## ErSeF in #129
DFT (PBEsol) results
E_f: -2.74 eV atom⁻¹

## PtN₂O₂ in #166, at 3 GPa
mTASK results
calculated minimum vertical band gap: 2.985 eV

## Ta₂CrMn₂Fe in #12
DFT-LDA results
DOS near E_F (about ±0.2 eV): 1.434 states/eV per atom
spin polarization near E_F: -10.68 %
highest spin moment of any atom: 1.096 Bohr magnetons

## SnPb₅S₂Se₄ in #12
SOGGA results
cell volume per atom: 26.7 A^3/atom

## Ga₂Te₂BrI in #8
rVV10 results
lowest ω_opt(Γ) (< 0 if imaginary): 32.45 1/cm

## ZrMgSi in #187
WC results
calculated electronic band gap: 0.00 eV

## RaPbSO6 in P312
DFT (PBEsol) results
C33: 113.7 GPa
C44: 32.16 GPa
VRH Poisson's ratio: 0.338
speed of sound (longitudinal, polycrystalline): 4.470 km s⁻¹
speed of sound (shear waves, polycrystal): 2.212 km s⁻¹
Debye temperature derived from elastic moduli: 299.1 K

## AuIn2 in Fm-3m
vdW-DF-cx results
cell volume per atom: 23.8 A^3/atom
measured: volume 22.91 Å³/atom (diffraction)

## MgCu₂SnSSe₃ in #8
DFT (PBEsol) results
E_f: -0.52 eV atom⁻¹

## Cd₃ZnTe₃S in #25, uniaxial strain ∥ [001]: +2%
r2SCAN meta-GGA results
strain energy per atom: 1.071 meV per atom
uniaxial stress σ (positive in tension): 0.575 GPa

## InGaAl₄N₂As₄ in #8
AM05 results
remark: doubtful: it includes the strain energy of another functional's geometry
E_mix (ref. InAl₂NAs₂ and GaAl₂NAs₂, both P3m1): -4.908 meV per atom

## ZnIn₂SnSb₄ in #121
DFT-LDA results
remark: without LO-TO splitting
maximum zone-center phonon frequency (no LO-TO splitting): 197 1/cm

## brookite TiO₂, [100]–[001] shear strain: +6.75%
GFN1-xTB (tight binding) results
strain energy per atom: 9.180 meV per atom
shear stress: 4.481 GPa

## AlGaN2 in Pmc21
HSE06 hybrid DFT results
calculated electronic band gap: 4.39 eV

## Sr2ZnO3 in Imm2
SevenNet-l3i5+D3(BJ) (machine-learned potential) results
remark: doubtful; without LO-TO splitting
maximum zone-center phonon frequency (no LO-TO splitting): 528 1/cm

## Cs₂AlF₅ in #123
r2SCAN meta-GGA results
calculated electronic band gap: 6.63 eV